{"compound": "YSI", "space_group": "Pmmn", "method": "HSE06+D3", "volume per atom [Å³/atom]": 35.0}
{"compound": "Mg2SeTe", "space_group": "I-42d", "system": "-1.2% biaxial strain in the (001) plane", "method": "PBEsol", "E(ε) − E(0) [meV/atom]": 1.000, "average in-plane normal stress (+ tensile, − compressive) [GPa]": -0.459}
{"compound": "Nb2Ga", "space_group": "P-62m, #189", "system": "in the Nb2Si lattice", "method": "r2SCAN-L", "calculated bandgap [eV]": 0.00}
{"compound": "KAgF2", "space_group": "R-3m, #166", "method": "RPA@r2SCAN", "heat of formation [eV atom⁻¹]": -1.93}
{"compound": "CuCd2GaTe4", "space_group": "I-4, #82", "method": "r²SCAN", "remark": "without LO-TO splitting", "ω_max(Γ) [cm^-1]": 203}
{"compound": "Au6SnSb", "space_group": "Fm-3m, #225", "method": "PBEsol", "frequency of the lowest Γ-point optical mode (negative values denote imaginary frequencies) [cm^-1]": 33.38, "electron-phonon coupling constant λ": 0.816, "300 K electron mean free path [nm]": 5.019}
{"compound": "CaCu4Zn2", "space_group": "I4/mmm, #139", "method": "MACE-MPA-0 (machine-learned potential)", "polycrystalline shear modulus in the Voigt-Reuss-Hill approximation [GPa]": 33.48, "E_VRH [GPa]": 87.89, "elastic constant C11 [GPa]": 124.2, "elastic constant C12 [GPa]": 69.50, "elastic constant C13 [GPa]": 40.52, "elastic constant C33 [GPa]": 153.5}
{"compound": "LaAgOSe", "space_group": "P4/nmm", "system": "+2% uniaxial strain along [001]", "method": "HSE06", "remark": "without LO-TO splitting", "ω_max(Γ) [cm^-1]": 444}
{"compound": "aluminum arsenate", "space_group": "Fd-3m, #227", "method": "HSE06", "remark": "doubtful: two programs disagree under PBEsol", "calculated bandgap [eV]": 4.88}
{"compound": "Ti2CSi", "space_group": "P63/mmc, #194", "system": "(0001)-plane biaxial strain: +0.5%", "method": "PBEsol", "remark": "doubtful", "near-Fermi-level density of states (DOS, window half-width ≈ 0.2 eV) [states/eV per atom]": 0.374}
{"compound": "Ca4BiS2I", "space_group": "I4/mmm, #139", "method": "HSE06", "volume per atom [Å³/atom]": 29.0}
{"compound": "HfNi3", "space_group": "Pm-3m, #221", "experimental value": "HfNi3 (P63/mmc): formation enthalpy = -200 kJ/mol", "method": "PBEsol", "heat of formation [eV atom⁻¹]": -0.51}